[r²SCAN] hcp Ni, -2% equibiaxial strain in (10-10): volume = 10.3 Å³ per atom [expt.: unstrained Ni (Fm-3m): volume 10.94 Å³/atom (diffraction)]
[HSE06] SnHgPb2S4 (R-3m): volume = 24.5 Å³ per atom
[MACE-MPA-0 (machine-learned potential)] Au5Co (P4/mmm): volume = 17.0 Å³ per atom
[PET-OMat-S (machine-learned potential)] AlHf7C2N2 (Pmm2), 16 GPa: volume = 14.3 Å³ per atom
[LAK] chalcopyrite MgSiN2: volume = 10.6 Å³ per atom
[PET-OMat-S (machine-learned potential)] AlHf4C2As (P-6m2): volume = 16.3 Å³ per atom
[r²SCAN] InTi2Hf2 (Pmmm), -2% equibiaxial strain in (001): volume = 19.7 Å³ per atom
[r²SCAN] RuBa3Sb2O6 (P-3m1): volume = 17.1 Å³ per atom
[PBEsol] Au6PdHf (C2/m), C2/m ordering, 83% unlike pairs: volume = 17.0 Å³ per atom
[MACE-MPA-0 (machine-learned potential)] TaZrK2N6 (Fm-3m): volume = 15.9 Å³ per atom
[rev-vdW-DF2] W3ReS8 (P-6m2): volume = 17.9 Å³ per atom
[GAM] HgCd2Se3 (Imm2): volume = 32.1 Å³ per atom